{"formula": "As1 Br1 Sn2", "sg": "Pmn21, no. 31", "case": "biaxially strained by +1% in the (010) plane", "xc": "LDA", "theoretical smallest direct gap [eV]": 0.758}
{"formula": "Mo1 Se1 Te1", "sg": "R3m, no. 160", "case": "biaxially strained by +1% in the (0001) plane", "xc": "HSE06@PBE", "theoretical smallest direct gap [eV]": 1.686}
{"formula": "RuO2", "sg": "P42/mnm", "case": "+2.4% biaxial strain in the (001) plane, other dimensions held", "xc": "r²SCAN", "density of states within about 0.2 eV of the Fermi level [states/eV per atom]": 0.544}
{"formula": "alpha-Ti", "sg": "P63/mmc, no. 194", "case": "+1% [1-100] uniaxial strain", "xc": "LDA", "remark": "without LO-TO splitting", "top optical phonon [cm⁻¹]": 203}
{"formula": "Al1 Ga5 N6", "sg": "Cm, no. 8", "case": "-2.4% [010] uniaxial strain", "xc": "PBE", "volume [Å³ per atom]": 11.4}
{"formula": "Pb2SbVO6", "sg": "Amm2", "xc": "PBEsol", "net moment [μB per atom]": 0.15}
{"formula": "LaPd2P2", "sg": "I4/mmm", "case": "+3.6% biaxial strain in the (001) plane", "xc": "PBEsol", "volume [Å³ per atom]": 17.7}
{"formula": "Hf3 Sc1 Si8 Ti4", "sg": "Pm, no. 6", "xc": "PBEsol", "energy of formation [eV per atom]": -0.86}
{"formula": "layered perovskite K2MnF4", "case": "biaxially strained by -0.5% in the (001) plane", "xc": "PBEsol", "volume [Å³ per atom]": 16.1}
{"formula": "ordered ZnSe0.5Te0.5", "sg": "P2, no. 3", "case": "biaxially strained by +2.4% in the (100) plane", "xc": "PBEsol", "theoretical smallest direct gap [eV]": 0.447, "experimental value": "unstrained ZnSe0.5Te0.5 (alloy, F-43m): band gap = 2.12 eV"}
{"formula": "Ge8Si7C", "sg": "Cm", "case": "at 6 GPa", "xc": "LDA", "lattice constant a [Å]": 12.35, "lattice constant b [Å]": 3.730, "lattice constant c [Å]": 12.95, "density [g/cm³]": 4.472, "mean distance to the nearest neighbour [Å]": 2.223, "shortest distance from Ge to its first shell of neighbours [Å]": 2.002}
{"formula": "ordered Mg0.5Cd0.5S0.5Se0.5", "sg": "Pmm2, no. 25", "case": "biaxially strained by -3% in the (001) plane", "xc": "r²SCAN", "theoretical smallest direct gap [eV]": 2.178}
{"formula": "Au1 Pd1 Sn2", "sg": "P-3m1, no. 164", "xc": "r2SCAN+rVV10", "remark": "doubtful: it includes the strain energy of another functional's geometry", "energy of formation [eV per atom]": -0.36}
{"formula": "Cr1 Cu1 O2", "sg": "C2/m, no. 12", "xc": "HSE06", "largest spin moment on one atom [μB]": 2.901, "experimental value": "Cr1 Cu1 O2 (R-3m): ordered moment = 2.8 μB (for Cr, give or take 0.2, the largest moment of an elliptical helix, at 5 K, by neutron diffraction, on a single crystal)"}
{"formula": "As2 Pd1", "sg": "C2/c, no. 15", "case": "using the PdP2 cell parameters", "xc": "rVV10", "theoretical smallest direct gap [eV]": 0.656}
{"formula": "Fe2 Pd3 Pt3", "sg": "P-4m2, no. 115", "xc": "EAM (force field)", "shear modulus (Hill average) [GPa]": 71.47, "Young's modulus (Hill average) [GPa]": 195.6, "elastic constant C11 [GPa]": 307.9, "elastic constant C12 [GPa]": 217.3, "elastic constant C13 [GPa]": 217.7, "elastic constant C33 [GPa]": 304.6}